Calculations on rhombohedral barium hexafluoroplumbate (R-3m) with GGA-PBEsol yield a C33 of 112.7 GPa, a C44 of 15.52 GPa, a polycrystalline Poisson's ratio ν (Hill average) of 0.330, a polycrystalline longitudinal sound velocity of 3.608 km/s, a polycrystalline transverse sound velocity of 1.817 km/s and a Debye temperature from elastic wave velocities of 241.6 K.
Calculations on monoclinic Ga₃Al₂As₂Sb₃ (Cm) with PET-OMat-S (machine-learned potential) yield a formation energy from the elements of -0.2 eV/atom.
With GGA-PBEsol, we obtain for rhombohedral HfVO₄ (R-3m) an electronic density of states near the Fermi level (within about 0.2 eV) of 0.501 states/eV per atom, a spin polarisation of the electronic states near the Fermi level of 100 % and a maximum local spin moment of 0.903 μ_B.
Calculations on rock salt lanthanum antimonide ((001)-plane biaxial strain: +1.5%) with revPBE+D3(BJ)-ATM yield a min. optical phonon freq. at Γ (imag. as negative) of 116.0 cm⁻¹.
Calculations on CoNi3Si8 (R-3m) (+2% uniaxial strain along [100]) with GFN1-xTB (tight binding) yield a V/N of 15 Å³/atom.
With LDA, we obtain for a two-dimensional crystal of molybdenum ditelluride a calculated band gap E_g of 1.2 eV.
Calculations on wurtzite GaN (P63mc) with GFN1-xTB (tight binding) yield a min. optical phonon freq. at Γ (imag. as negative) of 97.10 cm⁻¹.
Calculations on TaW2MoS8 (P-6m2) with PBE+D3(BJ) yield a lattice parameter along the a axis of 3.190 Å, a cell length c of 24.09 Å, a D_calc of 7.049 g/cc and an average nearest-neighbor distance ⟨d_NN⟩ of 2.420 Å.
With PET-MAD-S 1.6 (machine-learned potential), we obtain for orthorhombic IrWO₅ (Amm2) a V/N of 13 Å³/atom.
With SevenNet-0+D3(BJ) (machine-learned potential), we obtain for Na3AlGeSe (Ima2) an incompressibility of 22 GPa.
In experiments on YCl3 (C2/m), the formation enthalpy is -1006 kJ/mol (298 K, solution calorimetry in 4 N HX). With GGA-PBEsol, we obtain for hexagonal yttrium chloride (P6₃/m) a formation energy from the elements of -2.3 eV/atom.
Calculations on cubic In₃BP₄ (P-43m) with PET-OMat-S (machine-learned potential) yield a Vickers hardness (empirical model) of 5.965 GPa, a polycrystalline longitudinal sound velocity of 5.276 km/s, a polycrystalline transverse sound velocity of 2.949 km/s and a Debye temperature from elastic wave velocities of 349.3 K.